Simulation summary

formula, space group, case, theory, remark, result, lab value
NbWSe2Te2, P3m1, -0.8% biaxial strain in the (0001) plane, rev-vdW-DF2, doubtful, electronic density of states near the Fermi level (within about 0.4 eV) 0.499 states/eV per atom, -
HfZrTiN3, C2/m, +0.5% biaxial strain in the (001) plane, DFT (PBE), -, electronic density of states near the Fermi level (within about 0.4 eV) 0.321 states/eV per atom, -
Re3VZrHf, P6_3mc, +1.5% biaxial strain in the (0001) plane, DFT (PBE), -, electronic density of states near the Fermi level (within about 0.4 eV) 0.785 states/eV per atom; strain-induced change in total energy 9.192 meV atom⁻¹; average in-plane stress (σ_xx + σ_yy)/2 (tensile > 0) 5.660 GPa, -
VMn3Na2O8, R-3m, at 4 GPa, DFT-LDA, -, electronic density of states near the Fermi level (within about 0.4 eV) 0.545 states/eV per atom; spin polarization near the Fermi level -6.95 %; largest local magnetic moment (spin contribution) 2.553 Bohr magnetons, -
FeB-type hafnium monosilicide, -, -, DFT (PBEsol), -, electronic density of states near the Fermi level (within about 0.4 eV) 0.284 states/eV per atom, -
CrW3O12, P4/mmm, -, DFT (PBE), -, electronic density of states near the Fermi level (within about 0.4 eV) 0.294 states/eV per atom, -
In4Al2N3P3, Cm, -, DFT (PBEsol), -, electronic density of states near the Fermi level (within about 0.4 eV) 0.111 states/eV per atom, -
Ti4GeSi7, C2, -2.4% uniaxial strain along [010], DFT (PBEsol), -, electronic density of states near the Fermi level (within about 0.4 eV) 0.349 states/eV per atom; strain-induced change in total energy 8.906 meV atom⁻¹; stress along the uniaxial loading direction (positive for tension) -8.654 GPa, -
IrRh2Co9, P-62m, +2.25% biaxial strain in the (0001) plane, r2SCAN meta-GGA, "doubtful: the average over energy may be far from the value at the Fermi level itself, and can even change the other way", electronic density of states near the Fermi level (within about 0.4 eV) 0.936 states/eV per atom, -
iron distannide, Fmmm, -, DFT (PBEsol), -, electronic density of states near the Fermi level (within about 0.4 eV) 0.540 states/eV per atom; largest local magnetic moment (spin contribution) 1.658 Bohr magnetons, "FeSn2 (tetragonal, I4/mcm): ordered moment 1.6 μB (for Fe, neutron diffraction)"
Zn4CuCr3, Im-3m, -, DFT-LDA, -, electronic density of states near the Fermi level (within about 0.4 eV) 0.672 states/eV per atom; largest local magnetic moment (spin contribution) 2.844 Bohr magnetons, -
LuLa4Sc3Si4, C2/m, -1% uniaxial strain along [001], DFT (PBE), -, electronic density of states near the Fermi level (within about 0.4 eV) 1.058 states/eV per atom, -
WSnS4, P-3m1, on the lattice of WReS4, DFT-LDA, -, electronic density of states near the Fermi level (within about 0.4 eV) 0.260 states/eV per atom, -
SRO, P4/mmm, -, DFT (PBE), -, electronic density of states near the Fermi level (within about 0.4 eV) 0.618 states/eV per atom; largest local magnetic moment (spin contribution) 1.101 Bohr magnetons, "SrRuO3 (Pnma): ordered moment 1.4 μB (for Ru, at a low temperature, by neutron diffraction, on a powder)"
Sn2Ni8ZrBa, Cmmm, -0.75% uniaxial strain along [100], DFT (PBEsol), -, electronic density of states near the Fermi level (within about 0.4 eV) 0.954 states/eV per atom, -
Ni8CoFe2Mn, Pmm2, +2.4% uniaxial strain along [010], PW91, -, electronic density of states near the Fermi level (within about 0.4 eV) 0.839 states/eV per atom; spin polarization near the Fermi level -35.52 %; largest local magnetic moment (spin contribution) 3.268 Bohr magnetons, -
W3Mo5N8, P-3m1, "-3% uniaxial strain along [1-100], other dimensions held", DFT (PBEsol), -, electronic density of states near the Fermi level (within about 0.4 eV) 0.362 states/eV per atom; strain-induced change in total energy 20.45 meV atom⁻¹; stress along the uniaxial loading direction (positive for tension) -22.12 GPa, -
Al8Cu3Ir, C2, -, DFT (PBEsol), -, electronic density of states near the Fermi level (within about 0.4 eV) 0.352 states/eV per atom, -
Nb5HfCN5, P3m1, -, r2SCAN meta-GGA, -, electronic density of states near the Fermi level (within about 0.4 eV) 0.373 states/eV per atom, -
W3TaS8, Pmm2, "+2% biaxial strain in the (010) plane, other dimensions held", GFN1-xTB (tight binding), -, electronic density of states near the Fermi level (within about 0.4 eV) 0.294 states/eV per atom; strain-induced change in total energy 9.719 meV atom⁻¹; average in-plane stress (σ_xx + σ_yy)/2 (tensile > 0) 4.310 GPa, -
Ti2SiGe3, Pc, -, revTPSS, -, electronic density of states near the Fermi level (within about 0.4 eV) 0.356 states/eV per atom, -
Ga2NAs, Cm, +1% biaxial strain in the (001) plane, DFT-LDA, -, electronic density of states near the Fermi level (within about 0.4 eV) 0.069 states/eV per atom, -
Ni7Pd2Fe2Mn, Pmm2, +1.6% uniaxial strain along [010], DFT (PBE), -, electronic density of states near the Fermi level (within about 0.4 eV) 0.835 states/eV per atom; spin polarization near the Fermi level -44.98 %; largest local magnetic moment (spin contribution) 3.499 Bohr magnetons; strain-induced change in total energy 1.497 meV atom⁻¹; stress along the uniaxial loading direction (positive for tension) 2.534 GPa, -
RuTiV2O8, Cm, on the lattice of HfTiV2O8, DFT (PBEsol), -, electronic density of states near the Fermi level (within about 0.4 eV) 0.329 states/eV per atom; spin polarization near the Fermi level 26.87 %; largest local magnetic moment (spin contribution) 0.267 Bohr magnetons, -